DFT results

crystal & symmetry & system & measured & functional & remark & result \\
\hline
cementite-type Cr$_3$C & - & - & - & optB88-vdW & - & density of states within about 0.4 eV of the Fermi level 0.854 states/eV per atom \\
BP & No. 194 & under biaxial strain of +1.5% in the (0001) plane, other dimensions fixed & BP (F-43m): smallest direct gap = 4.25 eV (film, photo- and electroreflectance) & HSE06 & - & computed smallest direct gap 1.394 eV; hole mass (harmonic mean over directions) 0.393 m_e \\
Zr$_2$Pd$_2$InP & No. 122 & under biaxial strain of +2.25% in the (100) plane, other dimensions fixed & - & PET-MAD-S 1.6 (machine-learned potential) & - & energy relative to the unstrained cell 15.81 meV/atom; mean in-plane stress, positive in tension 5.392 GPa \\
SnGe$_3$Pb$_6$ & No. 160 & - & - & HISS & - & computed band gap 0.00 eV \\
ScGaN$_2$ & No. 8 & in the ScAlN$_2$ lattice & - & PBEsol & - & hole mass (harmonic mean over directions) 0.332 m_e \\
CdSbAs & No. 156 & - & - & MS0 & - & volume 24.3 Å³/atom \\
Co4NiAl5 & P4/mmm & - & - & vdW-DF-C09 & - & density of states within about 0.2 eV of the Fermi level 0.514 states/eV per atom \\
TiAgCuAl & No. 216 & - & - & PBEsol & without LO-TO splitting & highest zone-center phonon 258 cm-1 \\
LaLuAl$_2$O$_6$ & No. 123 & - & - & SevenNet-l3i5 (machine-learned potential) & - & volume 10.5 Å³/atom \\
PbHg2S2Se & C2 & - & - & r2SCAN+rVV10 & - & hole mass (harmonic mean over directions) 0.674 m_e \\
O & No. 12 & P = 6 GPa & - & rev-vdW-DF2 & doubtful & hole mass (harmonic mean over directions) 1.066 m_e \\
UFe4Si4 (uranium iron silicide) & I4/m & +3.6% biaxial strain in the (001) plane & - & HISS & not the ground state & density of states within about 0.2 eV of the Fermi level 0.259 states/eV per atom; spin polarisation near the Fermi level -9.11 %; largest spin moment on one atom 2.581 μB \\
TiMnPtTl & No. 216 & - & - & HSE06 & doubtful & computed band gap 0.00 eV \\
In$_3$GaTe$_3$Se & No. 8 & - & - & PET-OMAD-S (machine-learned potential) & - & bulk modulus 46 GPa \\
Ni$_4$AgPdSn$_8$ & No. 12 & - & - & r2SCAN & - & volume 19.4 Å³/atom \\
Ti3Ga & I4/mmm & +1% biaxial strain in the (001) plane & unstrained Ti3Ga (P63/mmc): volume = 16.54 Å³/atom (diffraction) & PET-OMat-S (machine-learned potential) & - & volume 16.6 Å³/atom \\